Calculated properties

Crystal  Space group  System  Method  Remark  Result  lab value
PbTiN2  #129  -1.2% biaxial strain in the (100) plane  r²SCAN  -  lattice constant c 7.535 Å; density 8.247 g/cm³; mean distance to the nearest neighbour 2.040 Å; shortest distance from Pb to its first shell of neighbours 2.385 Å; longest distance from Pb to its first shell of neighbours 2.385 Å; strain normal to the (100) plane 1.241 %  -
Cu3Ni  #139  -2% uniaxial strain along [100]  r²SCAN  -  lattice constant c 7.068 Å; density 9.300 g/cm³; mean distance to the nearest neighbour 2.488 Å; shortest distance from Cu to its first shell of neighbours 2.488 Å; longest distance from Cu to its first shell of neighbours 2.521 Å; mean transverse strain 0.852 %  -
cooperite (PtS)  -  +0.5% biaxial strain in the (100) plane  PBEsol  -  lattice constant c 6.100 Å; density 10.25 g/cm³; mean distance to the nearest neighbour 2.310 Å; shortest distance from Pt to its first shell of neighbours 2.309 Å; longest distance from Pt to its first shell of neighbours 2.313 Å; strain normal to the (100) plane -0.490 %  unstrained PtS (cooperite, P42/mmc): a = 3.47, c = 6.1 Å, density 10.254 g/cm³ (298 K, X-ray diffraction)
ZrSSe  #187  -  PBE+D3(BJ)  doubtful  lattice constant c 12.20 Å  -
InGaZnO4  R3m  +1% uniaxial strain along [11-20]  PBE  -  lattice constant c 26.08 Å; density 6.095 g/cm³; mean distance to the nearest neighbour 2.011 Å; shortest distance from In to its first shell of neighbours 2.211 Å; longest distance from In to its first shell of neighbours 2.230 Å; mean transverse strain -0.342 %  InGaZnO4 (R-3m): density 6.1 g/cm³ (single crystal, epitaxial film, X-ray reflectivity)
ordered CdS0.5Se0.5  #156  +2.4% biaxial strain in the (10-10) plane  PBE  -  lattice constant c 28.69 Å; density 4.881 g/cm³; mean distance to the nearest neighbour 2.622 Å; shortest distance from Cd to its first shell of neighbours 2.600 Å; longest distance from Cd to its first shell of neighbours 2.723 Å; strain normal to the (10-10) plane -2.453 %  -
PdSe  #84  +1% uniaxial strain along [100]  PBEsol  -  lattice constant c 6.901 Å; density 7.867 g/cm³; mean distance to the nearest neighbour 2.435 Å; shortest distance from Pd to its first shell of neighbours 2.429 Å; longest distance from Pd to its first shell of neighbours 2.460 Å; mean transverse strain -0.387 %  unstrained PdSe (P42/m): density 7.8 g/cm³; unstrained PdSe (tetragonal, P42/m): a = 6.72, c = 6.9 Å
TiCr3O6  R3  -1% uniaxial strain along [1-100]  PBEsol  -  lattice constant c 13.88 Å; density 5.246 g/cm³; mean distance to the nearest neighbour 1.944 Å; shortest distance from Cr to its first shell of neighbours 1.940 Å; longest distance from Cr to its first shell of neighbours 2.015 Å; mean transverse strain 0.352 %  -
Au2AgPb  P-6m2  at 0.5 GPa  LDA  doubtful  lattice constant c 16.55 Å  -
Ni9Sn2Sb  #139  -1.5% uniaxial strain along [100]  PBE  -  lattice constant c 21.87 Å; density 9.465 g/cm³; mean distance to the nearest neighbour 2.603 Å; shortest distance from Sn to its first shell of neighbours 2.617 Å; longest distance from Sn to its first shell of neighbours 2.668 Å; mean transverse strain 0.585 %  -
ZnGeO3 ilmenite  -  -2% uniaxial strain along [1-100]  PBE  -  lattice constant c 14.16 Å; density 6.001 g/cm³; mean distance to the nearest neighbour 1.914 Å; shortest distance from O to its first shell of neighbours 1.882 Å; longest distance from O to its first shell of neighbours 2.037 Å; mean transverse strain 0.765 %  ZnGeO3 (ilmenite type, high-pressure phase, R-3): a = 4.957, c = 13.86 Å
KScO2  #166  +1.5% uniaxial strain along [1-100]  PBEsol  -  lattice constant c 18.16 Å; density 3.537 g/cm³; mean distance to the nearest neighbour 2.281 Å; shortest distance from O to its first shell of neighbours 2.144 Å; longest distance from O to its first shell of neighbours 2.166 Å; mean transverse strain -0.301 %  unstrained KScO2 (R-3m): c = 18.3 Å (powder, X-ray diffraction); unstrained KScO2 (α-NaFeO2 type, R-3m): density 3.46 g/cm³ (powder)
Sr2ZrRuO6  #87  -  PBEsol  doubtful  lattice constant c 8.061 Å; mean distance from the Zr site to its 6 nearest neighbours 2.060 Å  -
CuPtAsI  #156  -  PBE  doubtful  lattice constant c 6.743 Å  -
W7Ta  C2/m  -  r²SCAN  doubtful: the k-mesh, or the interpolation on it, may be too coarse  lattice constant c 5.500 Å  -
KCa4AsO3  #187  -2% biaxial strain in the (10-10) plane  PBE  -  lattice constant c 4.530 Å; density 2.489 g/cm³; mean distance to the nearest neighbour 2.368 Å; shortest distance from As to its first shell of neighbours 3.000 Å; longest distance from As to its first shell of neighbours 3.002 Å; strain normal to the (10-10) plane 1.487 %  -